{"compound": "Ga1 In2 Se1 Te2", "space_group": "P-3m1", "system": "biaxially strained by -1.5% in the (11-20) plane", "method": "HSEsol", "computed band gap [eV]": 0.00}
{"compound": "Ag1 F6 Ga1 Sn1", "space_group": "P3", "method": "PBEsol+D3(BJ)", "remark": "doubtful: this method may have relaxed the cell to another structure than the given one", "cell volume per atom [A^3/atom]": 12.4}
{"compound": "Br1 Cd1 H1 O1", "space_group": "P63mc", "system": "biaxially strained by +1.5% in the (0001) plane", "method": "r2SCAN", "strain perpendicular to the (0001) plane [%]": -1.932}
{"compound": "Br1 Cl5 Mn1 Tl2", "space_group": "I4mm", "method": "HSE06", "crystallographic density D_x [g/cm³]": 4.740, "⟨d_NN⟩ [angstrom]": 2.576, "cell length a [angstrom]": 7.081, "c-axis lattice parameter [angstrom]": 10.07, "⟨d_NN⟩ (Tl site, 12-fold coordination) [angstrom]": 3.554}
{"compound": "C1 N1 Ti8", "space_group": "Fm-3m", "method": "HSE06", "cell volume per atom [A^3/atom]": 14.5}
{"compound": "Ta2WAl", "space_group": "Fm-3m", "method": "r2SCAN-L", "cell volume per atom [A^3/atom]": 16.9}
{"compound": "H-phase Ti2AlN", "system": "biaxially strained by +0.5% in the (0001) plane", "method": "MS-B86bl", "cell volume per atom [A^3/atom]": 13.3}
{"compound": "Hf1 Mn1 Sb2", "space_group": "P-3m1", "method": "LDA", "magnetic moment per atom [Bohr magnetons per atom]": 0.93}
{"compound": "Au1 Zr7", "space_group": "P4/mmm", "method": "HSE06", "remark": "doubtful: it includes the strain energy of another functional's geometry", "E_f [eV/atom]": -0.03}
{"compound": "S1 Te1 W1", "space_group": "R3m", "system": "biaxially strained by -1% in the (0001) plane", "method": "r2SCAN+D3(BJ)", "computed smallest valence-to-conduction band gap at the same k-point [eV]": 1.662}
{"compound": "Cu2 Ge1 Hg1 S2 Te2", "space_group": "C2", "system": "biaxially strained by -2% in the (010) plane", "method": "PBEsol", "lowest zone-centre optic mode frequency (negative when imaginary) [cm-1]": 36.23}
{"compound": "B3 P2 Sb1", "space_group": "P3m1", "system": "biaxially strained by +0.75% in the (0001) plane", "method": "PBEsol", "computed band gap [eV]": 0.24}
{"compound": "Ga1 In1 S1 Se2", "space_group": "Cc", "method": "SevenNet-0+D3(BJ) (machine-learned potential)", "transverse elastic wave velocity in the polycrystal [km/s]": 1.716, "Θ_D (elastic) [K]": 194.9}
{"compound": "In1 N1 V2", "space_group": "P63/mmc", "method": "r2SCAN", "crystallographic density D_x [g/cm³]": 7.343, "⟨d_NN⟩ [angstrom]": 2.229, "cell length a [angstrom]": 3.012, "c-axis lattice parameter [angstrom]": 13.28, "⟨d_NN⟩ (V site, 3-fold coordination) [angstrom]": 2.006}
{"compound": "Hf1 Sn1 Te4", "space_group": "C2/m", "method": "HSE06+D3(BJ)", "computed band gap [eV]": 0.00}
{"compound": "Sb2 Se2 Te1", "space_group": "R3m", "system": "+1% uniaxial strain parallel to [0001]", "method": "PET-MAD-S 1.6+D3(BJ) (machine-learned potential)", "cell volume per atom [A^3/atom]": 29.1, "expt.": "unstrained Sb2 Se2 Te1 (R3m): volume = 28.79 Å³/atom (diffraction)"}
{"compound": "K1 S1 Tl1", "space_group": "P21/m", "method": "revPBE0", "Θ_D (elastic) [K]": 137.5}
{"compound": "Ag1 As1 O4 Zn1", "space_group": "I-4", "system": "biaxially strained by -0.75% in the (001) plane", "method": "r2SCAN", "cell length a [angstrom]": 5.010, "c-axis lattice parameter [angstrom]": 8.127, "crystallographic density D_x [g/cm³]": 5.083, "⟨d_NN⟩ [angstrom]": 1.826, "strain perpendicular to the (001) plane [%]": 1.489}
{"compound": "Ge4 Pb3 Si4 Sn1", "space_group": "P1", "method": "LAK", "remark": "doubtful: it includes the strain energy of another functional's geometry", "energy of mixing ΔE_mix (reference states: SnGeSi and PbGeSi, both in space group C2/m) [meV per atom]": 6.229}
{"compound": "Cu3 Ir2 Pt1", "space_group": "P-6m2", "system": "biaxially strained by +0.75% in the (0001) plane", "method": "MACE-MPA-0 (machine-learned potential)", "remark": "without LO-TO splitting", "ω_max(Γ) [cm-1]": 212}
{"compound": "H1 K1 Sn1", "space_group": "P21/m", "method": "HISS+SOC", "computed band gap [eV]": 0.99}
{"compound": "In5 La1 Rh1", "space_group": "P4/mmm", "method": "HISS+SOC", "cell volume per atom [A^3/atom]": 23.8}
{"compound": "Ag2 Cu1 Pt3", "space_group": "P-3m1", "system": "uniaxial ε_[11-20] = +2%, ε_⊥ = 0", "method": "r2SCAN", "remark": "without LO-TO splitting", "ω_max(Γ) [cm-1]": 230}
{"compound": "InAg4Sn", "space_group": "C2/m", "system": "on the lattice of AuAg4Sn", "method": "GAM", "DOS near E_F (about ±0.2 eV) [states/eV per atom]": 0.312}